{"compound": "rhombohedral Zr2PtNiSn2(11-20)", "space_group": "R3m", "system": "6.7 Å thin film", "method": "DFT (PBE)", "vacuum work function [eV]": 4.22}
{"compound": "ThCr2Si2-type BaZn2P2(100)", "system": "5.9 Å thin film", "method": "DFT (PBEsol)", "vacuum work function [eV]": 3.76}
{"compound": "YCu", "system": "(110)-oriented film, ~7 Å thick, outermost Y replaced by Zr", "method": "DFT (PBE)", "vacuum work function [eV]": 3.75}
{"compound": "BiScSTe2", "system": "Zn_{Sc} in a sheet, 25% Zn-doped", "method": "rVV10+U", "remark": "doubtful", "vacuum work function [eV]": 5.82}
{"compound": "3R-NbS2", "space_group": "R3m", "system": "sheet, 4 layers", "method": "r²SCAN+rVV10", "vacuum work function [eV]": 6.28}
{"compound": "orthorhombic ordered Zr0.5Ti0.5Si2(010)", "space_group": "Amm2", "system": "7.2 Å thin film", "method": "DFT-LDA", "vacuum work function [eV]": 4.59}
{"compound": "B2 RhAl", "space_group": "Pm-3m", "system": "(110) surface, 12.7 Å film", "method": "DFT (PBEsol)", "vacuum work function [eV]": 4.99}
{"compound": "2H-TaS2", "system": "nanosheet, 3L", "method": "PBE+D3(BJ)", "vacuum work function [eV]": 5.93, "measured": "TaS2 (P63/mmc): work function = 5.6 eV"}